[r2SCAN+rVV10] Nb₂Te₃ (No. 194): magnetic moment per atom = 0.00 μB/atom
[r2SCAN] CaMo3P (R-3m): magnetic moment per atom = 0.00 μB/atom
[r2SCAN] Nd₃Co₁₁B₄ (No. 191) (remark: 4f moments left out): magnetic moment per atom = 0.55 μB/atom; vs experimental value: saturation moment per atom 0.6778 μB (experimental value quoted from Kowalczyk and Jezierski)
[r2SCAN] VWNi₂ (No. 65): magnetic moment per atom = 0.00 μB/atom